{"formula": "Ag1 Al5 S8", "sg": "F-43m", "case": "on the lattice of AgAl5Se8", "xc": "RPBE", "computed band gap E_g [eV]": 0.59}
{"formula": "In1 N5 Sc3 Y1", "sg": "Imm2", "xc": "PBE", "computed band gap E_g [eV]": 0.59}
{"formula": "Ga2 Se1 Te1", "sg": "P-6m2", "case": "-2.4% biaxial strain in the (0001) plane", "xc": "PBE+D3(BJ)", "computed band gap E_g [eV]": 0.58, "experiment": "GaTe0.5Se0.5 (alloy, monoclinic, C2/m): band gap 1.8 eV (nanostructure, photoluminescence)"}
{"formula": "beta-BiI", "sg": "C2/m", "case": "+1% biaxial strain in the (100) plane", "xc": "r²SCAN+D3(BJ)", "computed band gap E_g [eV]": 0.84, "experiment": "unstrained BiI (C2/m): band gap 0.09 eV (ARPES)"}
{"formula": "Al1 Ga1 S6 Sc2", "sg": "R3", "xc": "GW (G0W0@PBE)", "computed band gap E_g [eV]": 2.67}
{"formula": "Si4 Ti1 Zr1", "sg": "Amm2", "xc": "r2SCAN", "computed band gap E_g [eV]": 0.00}
{"formula": "ferroelectric NaNO2", "case": "+2% uniaxial strain along [010]", "xc": "GW (G0W0@PBE)", "computed band gap E_g [eV]": 6.65, "experiment": "unstrained NaNO2 (Imm2): optical gap 3.14 eV (293 K)"}
{"formula": "rock-salt SrTe", "sg": "Fm-3m", "xc": "HSEsol", "computed band gap E_g [eV]": 2.31, "experiment": "smallest direct gap 3.6 eV (optical spectroscopy)"}
{"formula": "Al4 As1 P3", "sg": "Amm2", "xc": "B3LYP", "computed band gap E_g [eV]": 2.85}
{"formula": "As1 Co2 P1", "sg": "Pmc21", "xc": "PBEsol", "computed band gap E_g [eV]": 0.00}
{"formula": "Ga6Al2P7As", "sg": "P3m1", "case": "+2.25% biaxial strain in the (0001) plane", "xc": "HSE06@PBE", "computed band gap E_g [eV]": 1.74}
{"formula": "Mn1 Ta2 V1", "sg": "P2/m", "case": "-1% biaxial strain in the (001) plane", "xc": "vdW-DF-cx", "computed band gap E_g [eV]": 0.00}
{"formula": "3C-GaP", "xc": "GW (G0W0@PBE)", "computed band gap E_g [eV]": 2.06, "experiment": "band gap 2.3 eV (zincblende, 300 K)"}
{"formula": "Br3 I3 La2", "sg": "P-6", "case": "-2% biaxial strain in the (11-20) plane", "xc": "PBEsol", "computed band gap E_g [eV]": 2.50}
{"formula": "Cr2 Cu1 Ga1 Se6", "sg": "R3", "case": "+1% uniaxial strain along [0001], other dimensions held", "xc": "PBE", "computed band gap E_g [eV]": 0.00}
{"formula": "Cs2 S4 Si1", "sg": "C2/m", "case": "on the lattice of Cs2SiSe4", "xc": "r²SCAN0", "computed band gap E_g [eV]": 4.81}